First-principles data

SrCoN in Cmcm / r2SCAN+rVV10 / largest atom-resolved magnetic moment: 1.41 μB / magnetisation μ_0M: 0.00 T
Al2O3: the α-Al2O3(0001) surface with 2 F and 2 H added, structure 480935 / our DFT code (PBEsol) / energy referenced to the starting point: 0.62 eV
Ba3V2O8 in R-3m / r²SCAN / volume: 15.9 Å^3/atom [experiment: volume = 15.88 Å³/atom (diffraction)]
AlH3 (aluminum hydride) in R-3c / r²SCAN / formation energy: -0.07 eV per atom [experiment: formation enthalpy = -0.02954 eV/atom (powder, calorimetry)]
zinc-doped GaP with a dopant concentration of 10^17.7 cm⁻³, annealed at 500 °C after growth at 700 °C, an anion share of 0.2 and a hydrogen partial pressure of 10^−2 bar / VASP (PBEsol with hybrid band edges) / base-10 logarithm of the hole concentration per cm³: 17.62 / log10 of the compensating charge concentration in cm⁻³: 14.47 / thermodynamic supersaturation: -0.246 eV
Al2Nb2Re2O15 in R-3m / r²SCAN / formation energy: -2.43 eV per atom
Ag electrode separated from the Si(110) substrate by 3 ZnS planes / our DFT code (PBE) / energy barrier for electrons: 1.00 eV / log₁₀(midgap DOS): 12.97 per eV and cm² / interfacial work of separation: 0.855 J m-2
Si: silicon with 2 Sb added and 1 Si removed, in charge state +1, structure 6db6e7 / our DFT code (PBEsol) / energy referenced to the starting point: 0.02 eV
silicon-doped BP with a dopant concentration of 10^16.7 cm⁻³, annealed at 600 °C after growth at 825 °C, an anion share of 0 and a hydrogen partial pressure of 10^0 bar / our DFT code (r2SCAN) (remark: an upper limit) / log10 of the compensating charge concentration in cm⁻³: 12
Sr2PdAu in Fm-3m, (110) facet / r²SCAN / E_vac − E_F: 2.41 eV
Cu3PO4 (copper(I) phosphate) in C2/c / r²SCAN / calculated band gap E_g: 1.06 eV
BaIrB2 in Amm2, (102) facet / r²SCAN / surface formation energy: 0.96 J m-2
ScNb9 in P4/mmm / PBE / formation energy: 0.05 eV per atom
AgBiCr2O8 in I-4 / r2SCAN+rVV10 / magnetic moment per atom: 0.00 μ_B/atom
Tl2Cu2GeS4 in Ccce, (100) facet / r2SCAN+rVV10 / semi-local DFT ionization potential (IP): 3.85 eV / CBM depth below vacuum (semi-local functional): 2.95 eV
HfZr2O3 in P-62m / r²SCAN / volume: 12.8 Å^3/atom
KAuF6 (potassium hexafluoroaurate) in R-3m / HSE06 / calculated minimum direct energy gap: 4.39 eV
Pd3As2Se2 in P-3m1, (0001) facet / r²SCAN / E_vac − E_F: 5.49 eV
Li2ZnGeO4 in I-4 / r2SCAN+rVV10 / magnetic moment per atom: 0.00 μ_B/atom
pyrite-type nickel disulfide, no spin / r2SCAN+rVV10 / volume: 14.4 Å^3/atom [experiment: NiS2 (Pa-3): volume = 15.33 Å³/atom (diffraction)]
carbon-doped GaAs grown at 480 °C and anion share 0.8 with a dopant concentration of 10^15.4 cm⁻³ / our DFT code (r2SCAN) / base-10 logarithm of the hole concentration per cm³: 15.40 / acceptor transition level relative to the VBM: 0.0202 eV / thermodynamic supersaturation: 1.26 eV
Sr2N in R-3m, no spin / r²SCAN / volume: 29.8 Å^3/atom
TmPt2 in Fd-3m / r²SCAN / formation energy: -1.20 eV per atom
TlHg2TaO6 in R-3, (0001) facet / r2SCAN+rVV10 / surface formation energy: 0.97 J m-2